Simulation summary

| Compound | Symmetry | System | Method | Remark | Mean atomic volume [Å^3/atom] | expt. |
|---|---|---|---|---|---|---|
| Sr6CN2Te | P4/mmm, #123 | at 3 GPa | PBE | - | 25.2 | - |
| hafnium tungsten silicide (HfW2Si6) | C2/m, #12 | - | PBEsol | - | 14.2 | - |
| ZnBe3S3Se | R3m, #160 | - | r2SCAN | - | 16.4 | - |
| ZrHfO4 | P-4m2 | at 12 GPa | PBE | - | 10.7 | - |
| Na3Co2O4 | Cmcm | - | PBE+U | - | 13.3 | - |
| ordered VW0.5Mo0.5S4 | Pmm2, #25 | (010) in-plane biaxial strain of +1.5% | LDA | - | 16.8 | - |
| GaInNAs | R3m, #160 | (0001) in-plane biaxial strain of -1.2% | r2SCAN | - | 18.8 | - |
| intermetallic MnFe2Ni3 | Pmmm, #47 | (100) in-plane biaxial strain of -1.5% | PBEsol | - | 10.4 | - |
| strontium titanium ruthenium oxide (Sr2TiRuO6) | P4/mmm, #123 | (001) in-plane biaxial strain of +1.6% | PET-OMat-S (machine-learned potential) | - | 12.6 | - |
| SnGeSi6 | Amm2 | -0.8% uniaxial strain along [010] | PBE | - | 22.4 | - |
| AlSb | Cmcm | - | PBE | doubtful: it relaxed to a cell whose proportions differ from the given one's by over 8% | 24.1 | AlSb (F-43m): volume = 28.86 Å³/atom (diffraction) |
| ordered Sc0.8Al0.2N | I4/mmm, #139 | ε_[100] = +1%, uniaxial | PBE | - | 11.1 | - |
| barium hafnium tin oxide (Ba3HfSn2O9) | Cmmm, #65 | - | MACE-MPA-0 (machine-learned potential) | - | 14.7 | - |
| InAsO4 | Cmmm | - | PBE | - | 11.5 | - |
| mercury(II) sulfate | F-43m, #216 | - | LDA | - | 24.4 | HgSO4 (Pmn21): volume = 12.65 Å³/atom (diffraction) |
| hafnium niobium nitride (HfNbN2) | Pmmn, #59 | - | PBE | - | 11.2 | - |
| niobium titanium molybdenum sulfide (NbTi2MoS8) | P-6m2, #187 | ε_[11-20] = -0.8%, uniaxial | GFN1-xTB (tight binding) | - | 16.8 | - |
| ThCu2 | P6/mmm | - | PBEsol | - | 18.6 | volume = 19.29 Å³/atom (diffraction) |
| intermetallic Ta4Co7Ag | C2/m, #12 | - | PBEsol | - | 12.8 | - |
| intermetallic W3Ta3PtAg | Pmmm, #47 | - | LDA | - | 16.0 | - |
| intermetallic Co3NiCu3Zn | P-6m2, #187 | at 8 GPa | LDA | - | 10.4 | - |
| α-quartz silicon dioxide | - | - | PBE | - | 12.6 | volume = 12.57 Å³/atom (diffraction) |
| alpha-SnO | P4/nmm | - | r²SCAN+rVV10 | - | 17.2 | volume = 18.13 Å³/atom (296 K, diffraction) |
| tantalum(V) oxide | I4/mmm, #139 | - | PBE | - | 19.1 | Ta2O5 (Pmmm): volume = 12.73 Å³/atom (diffraction) |
| CuPt-ordered InP0.5As0.5 | - | (0001) in-plane biaxial strain of +2% | PBEsol | - | 27.4 | - |
| intermetallic Er4NiIn | F-43m, #216 | - | PBE | - | 25.2 | - |
| ordered Cd0.5Zn0.5Te | P-4m2, #115 | (110) in-plane biaxial strain of +1.2% | bond-order (force field) | - | 31.0 | - |
| zinc nickel oxide (ZnNi2O4) | Imma, #74 | ε_[100] = -1.5%, uniaxial | PBE | - | 10.2 | - |
| Al3P2As | I-4m2, #119 | - | PBE | - | 21.8 | - |
| manganese tin oxide (MnSnO4) | Cmmm, #65 | - | MACE-MPA-0 (machine-learned potential) | - | 11.2 | - |
| Ti7C3N4 | R3m, #160 | (11-20) in-plane biaxial strain of -1.5% | PET-MAD-S 1.6 (machine-learned potential) | - | 9.6 | - |
| intermetallic Ag3Cu3AlSn | Pm, #6 | (001) in-plane biaxial strain of +3.6% | PBE | - | 16.6 | - |